First-principles data

compound & space group & case & functional & remark & result & experiment \\
\hline
A15 W$_3$Si & - & - & DFT-PBEsol & - & density of electronic states g(E) within roughly 0.2 eV on either side of the Fermi level 0.431 states/eV per atom; polycrystalline shear modulus in the Voigt-Reuss-Hill approximation 149.7 GPa; polycrystalline Young's modulus (Hill) 384.9 GPa; elastic tensor component C$_{11}$ 568.6 GPa; elastic tensor component C$_{12}$ 164.1 GPa; elastic tensor component C$_{44}$ 122.2 GPa & - \\
B1 zirconium nitride & - & +1.2% biaxial strain in the (001) plane & DFT-r2SCAN & - & density of electronic states g(E) within roughly 0.2 eV on either side of the Fermi level 0.328 states/eV per atom; average Fermi velocity 10.27 10⁵ m/s; polarization-averaged intraband plasma energy 8.763 eV; Drude plasma frequency for light polarized in the basal plane 8.691 eV; Drude ħω_p (c-axis component) 8.905 eV; (ρλ)_avg over directions 6.812 10⁻¹⁶ Ω m² & ZrN (Fm-3m): plasma energy 7.66 eV (film, 295 K, Drude-Lorentz fit to published optical spectra), plasma energy 8.08 eV (film, Drude-Lorentz fit to a published dielectric function) \\
trigonal TaTi$_2$C$_3$ & No. 164 & - & DFT-PBE & - & density of electronic states g(E) within roughly 0.2 eV on either side of the Fermi level 0.250 states/eV per atom & - \\
rutile iridium oxide & - & at 3 GPa & DFT-r2SCAN & - & density of electronic states g(E) within roughly 0.2 eV on either side of the Fermi level 0.470 states/eV per atom; polarization-averaged intraband plasma energy 3.940 eV; Drude plasma frequency for light polarized in the basal plane 4.266 eV; Drude ħω_p (c-axis component) 3.188 eV; (ρλ)_avg over directions 11.99 10⁻¹⁶ Ω m²; in-plane ρλ product 10.65 10⁻¹⁶ Ω m² & - \\
hcp rhenium & No. 194 & - & DFT-PBEsol & - & density of electronic states g(E) within roughly 0.2 eV on either side of the Fermi level 0.830 states/eV per atom; average Fermi velocity 5.788 10⁵ m/s; polycrystalline shear modulus in the Voigt-Reuss-Hill approximation 189.7 GPa; polycrystalline Young's modulus (Hill) 490.3 GPa; elastic tensor component C$_{11}$ 656.5 GPa; elastic tensor component C$_{12}$ 289.6 GPa & shear modulus 178.6 GPa, Young's modulus 460 GPa (hcp, 293 K), C11 644.5 GPa (hexagonal, single crystal, 293 K, ultrasonic), C12 274.91 GPa (hcp, single crystal, 298 K, adiabatic) \\
rhombohedral MoWC & No. 160 & - & DFT-r2SCAN & - & density of electronic states g(E) within roughly 0.2 eV on either side of the Fermi level 0.460 states/eV per atom; average Fermi velocity 6.044 10⁵ m/s & - \\
beta1-AlCu$_3$ & - & at 5 GPa & LDA (VWN) & - & density of electronic states g(E) within roughly 0.2 eV on either side of the Fermi level 0.263 states/eV per atom; average Fermi velocity 11.85 10⁵ m/s & - \\
cubic zirconium trialuminide & - & - & TPSS & - & density of electronic states g(E) within roughly 0.2 eV on either side of the Fermi level 0.444 states/eV per atom; average Fermi velocity 7.505 10⁵ m/s & - \\
Mo & Im-3m & at 15 GPa & AM05 & - & density of electronic states g(E) within roughly 0.2 eV on either side of the Fermi level 0.603 states/eV per atom; average Fermi velocity 8.390 10⁵ m/s; polarization-averaged intraband plasma energy 9.400 eV; (ρλ)_avg over directions 5.448 10⁻¹⁶ Ω m² & Mo (Im-3m): product of resistivity and mean free path 7.7 10⁻¹⁶ Ω m² (film, 295 K, by Fuchs' model, Fuchs-Sondheimer fit of resistivity against thickness); Mo (Im-3m) at ambient pressure: plasma energy 7.2 eV (295 K, Drude fit) \\
L12 Cu$_3$Pd & - & - & DFT-PBEsol & - & density of electronic states g(E) within roughly 0.2 eV on either side of the Fermi level 0.382 states/eV per atom; polycrystalline shear modulus in the Voigt-Reuss-Hill approximation 56.46 GPa; polycrystalline Young's modulus (Hill) 153.3 GPa; elastic tensor component C$_{11}$ 223.1 GPa; elastic tensor component C$_{12}$ 157.4 GPa; elastic tensor component C$_{44}$ 81.18 GPa & - \\
Nb3Sb & Pm-3n & - & MS2 & doubtful & density of electronic states g(E) within roughly 0.2 eV on either side of the Fermi level 0.445 states/eV per atom & - \\
niobium & - & at 8 GPa & DFT (LDA) & - & density of electronic states g(E) within roughly 0.2 eV on either side of the Fermi level 1.445 states/eV per atom; average Fermi velocity 5.896 10⁵ m/s & - \\